DFT results

YAlO3 (yttrium monoaluminate) in R-3c, #167 by DFT-LDA → mean electronic relative permittivity 4.257, long-wavelength refractive index (mean over directions) 2.063, birefringence (extraordinary less ordinary index) -0.048 [experimental value: YAlO3 (Pnma): refractive index 1.96, size of the birefringence 0.017 (single crystal, at 589 nm); YAlO3 (orthorhombic distorted perovskite (Pbnm), Pnma): electronic permittivity 3.625 (single crystal, along b, 300 K, spectroscopic ellipsometry)]
barium strontium zirconium oxide (BaSrZr2O6) in I4mm, #107 by DFT (PBE) → mean electronic relative permittivity 4.700, long-wavelength refractive index (mean over directions) 2.168, birefringence (extraordinary less ordinary index) -0.005